Al3BN4 in P-43m by DFT (PBEsol) -> volume 9.2 Å³ per atom
nickeline (NiAs) by DFT (PBE) -> lattice constant a 3.648 Å, lattice constant c 5.050 Å, density 7.626 g/cm³, mean distance to the nearest neighbour 2.455 Å, shortest distance from As to its first shell of neighbours 2.455 Å, longest distance from As to its first shell of neighbours 2.455 Å; vs experimental value: a = 3.602, c = 5.009 Å (diffraction), density 7.784 g/cm³ (niccolite, 298 K)
CdBe2Ge2 in P4/nmm by PET-OMAD-S (machine-learned potential) -> formation energy 0.25 eV per atom
MgCd2ZnS4 in P3m1, (0001) plane strained biaxially by +1.5%, remaining dimensions unchanged by PBEsol+D3(BJ) -> computed smallest direct gap 1.462 eV
SrCaVO4 in I4mm by MACE-MPA-0 (machine-learned potential) -> lowest optical phonon at the zone centre (negative if imaginary) 78.52 cm⁻¹
MgZn5S3Se3 in P3m1 by DFT (PBE) -> formation energy -0.85 eV per atom
Pb3F5I in Cmc2_1, [010], [100] shear strain component = +1.2% by DFT (PBEsol) -> hole mass (harmonic mean over directions) 1.544 m_e, energy relative to the unstrained cell 0.008 meV/atom, shear stress 0.021 GPa
Sr2HfZrO6 in Pmma by DFT (PBE) (remark: doubtful) -> hole mass (harmonic mean over directions) 2.250 m_e
PbSnSTe in P4/mmm, under an applied pressure of 3 GPa by DFT (PBE) -> volume 28.9 Å³ per atom
Sc5In2N7 in Immm by PET-OMAD-S (machine-learned potential) (remark: without LO-TO splitting) -> highest zone-center phonon 633 cm⁻¹
SnGeSSe in Pmc2_1, ε_biax = +2% in the (001) plane by HSE06@PBE -> computed smallest direct gap 1.421 eV
AlBiFe2O6 in R3, +1.5% uniaxial deformation along [0001] by DFT (PBEsol) -> magnetic moment 0.00 μB per atom
hcp Re in P63/mmc, -1.6% uniaxial strain along [1-100] by PET-OMat-S (machine-learned potential) -> volume 14.9 Å³ per atom; vs experimental value: unstrained Re (P63/mmc): volume 14.71 Å³/atom (diffraction)
TiVP2 in Imm2, ε_biax = +2.4% in the (010) plane by DFT (PBEsol) (remark: doubtful: the smearing may have much effect on the result) -> magnetic moment 0.00 μB per atom
BiSb5Se2Te7, 2D sheet by DFT-LDA (remark: doubtful) -> ionization energy 5.40 eV
Zr2GeO6 in I4/mmm by SevenNet-l3i5 (machine-learned potential) (remark: without LO-TO splitting) -> highest zone-center phonon 660 cm⁻¹